Simulation summary

DFT-LDA gives γ-P3N5 (Imm2) (-3.6% biaxial strain in the (001) plane) a lowest ω_opt(Γ) (< 0 if imaginary) of 278.6 cm⁻¹, an average electronic part of the relative permittivity of 5.305 and a direction-averaged n(0) of 2.303.
PET-OMat-S (machine-learned potential) gives Nb₃VB₄ (Pm, No. 6) a cell volume per atom of 11.0 A^3/atom.
PBE+D3(BJ) predicts that kesterite-type MgCu₂SnS₄ (+1.5% uniaxial strain along [001], other dimensions held) has an effective mass of electrons of 0.12 m₀.
EAM (force field) gives FeCoPtNi (Pmmm) (+3% shear strain between [010] and [100]) an E(ε) − E(0) of 3.042 meV atom⁻¹ and a shear stress τ of 2.781 GPa.
PET-OMat-S (machine-learned potential) predicts that MgZn3Se2Te2 (P3m1) (remark: without LO-TO splitting) has an ω_max(Γ) of 296 cm⁻¹.
PET-MAD-S 1.6 (machine-learned potential) predicts that Zr₃SnO₈ (I4̄2m, No. 121) has a cell volume per atom of 11.4 A^3/atom.
GGA-PBE gives ilmenite-type lithium niobate (+2.4% biaxial strain in the (0001) plane) a calculated direct gap Eg,dir of 3.662 eV. Experiment gives unstrained LiNbO3 (R3c) a smallest direct gap of 4.12 eV (optical absorption).
GGA-PBE gives AuSbS₂ (C2/m, No. 12) (at 4 GPa) (remark: doubtful) an average vF of 8.034 10⁵ m/s.